When YNiAl3 (Pnma) is measured, a = 8.153 Å (polycrystal, X-ray powder diffraction, on the paper's own axes). PBE predicts that YNiAl3 (Pnma) has an a of 8.162 Å, a length of lattice vector b of 4.039 Å and a c of 10.65 Å.